DFT results

orthorhombic KCuO₂ (space group Cmcm) by PET-OMAD-S (machine-learned potential) -> volume 17.2 A^3/atom; vs measured: volume 17.33 Å³/atom (diffraction)
trigonal NbSnS₂Se₂ (space group P3̄m1) by LDA -> volume 20.9 A^3/atom
hexagonal La₂Cu₂GeGa (space group P6̄m2) by SG4 -> volume 21.5 A^3/atom
orthorhombic LaIrGa₃ (space group Fmm2) by r2SCAN -> volume 19.9 A^3/atom
trigonal RhCuAl₄ (space group P3m1) by PET-OMAD-S (machine-learned potential) -> volume 14.6 A^3/atom
Cs2NaInBr6 (space group Fm-3m) by r2SCAN -> volume 34.9 A^3/atom
orthorhombic InAlPSb (space group Pmm2), P = 3 GPa by PBEsol -> volume 25.7 A^3/atom
tetragonal Ru₂CoAl₃ (space group P4/mmm) by WC -> volume 12.7 A^3/atom
trigonal SrGeV₂O₈ (space group P3̄) by PBEsol -> volume 13.7 A^3/atom
cubic MgRhCuSn (space group F4̄3m) by r2SCAN -> volume 15.7 A^3/atom
D019 WCo₃ (space group P6₃/mmc), uniaxial [0001] strain of -1% by EAM (force field) -> volume 12.1 A^3/atom; vs measured: unstrained WCo3 (P63/mmc): volume 11.69 Å³/atom (diffraction)
ScHf3C2S2 (space group P3m1) by optB86b-vdW -> volume 14.8 A^3/atom